First-principles data

With PET-OMAD-S (machine-learned potential), we obtain for CdHgMgS₃ (P3m1, no. 156) a formation energy of -0.74 eV per atom.
Calculations on AlB2-type ScB2 (P6/mmm) with WC yield a V/N of 9.9 A^3/atom. In the lab, it shows a volume of 10.08 Å³/atom (diffraction).
Calculations on CaMgO₂ (R-3m, no. 166) with PET-OMAD-S (machine-learned potential) (remark: without LO-TO splitting) yield a top zone-centre optical mode of 512 cm^-1.
With HSE06@PBE, we obtain for ZrPtGe (F-43m) (-2% uniaxial strain along [110]) a calculated energy gap of 1.27 eV.
Calculations on ZrGeC2 (R3m) with DFT-PBEsol yield an electron effective mass m* of 0.41 m0.
Calculations on Al₂GaNP₂ (P3m1, no. 156) with optB88-vdW (remark: doubtful: the gap is so narrow that the bands may be inverted) yield a direction-averaged hole mass mh (harmonic mean) of 0.282 m0.
Calculations on wurtzite ZnO (P63mc) (-2.25% biaxial strain in the (0001) plane, other dimensions held) with DFT (LDA) yield a direction-averaged hole mass mh (harmonic mean) of 0.484 m0, an energy relative to the unstrained structure of 13.85 meV per atom and an average in-plane stress (tensile positive) of -8.860 GPa. When unstrained ZnO (P63mc) is measured, the hole mass is 0.59 m_e (overall value).
With DFT-PBEsol, we obtain for wurtzite SZn a formation energy of -0.82 eV per atom. Experimentally, SZn (zinc blende, F-43m) has a formation enthalpy of -203 kJ/mol (298 K).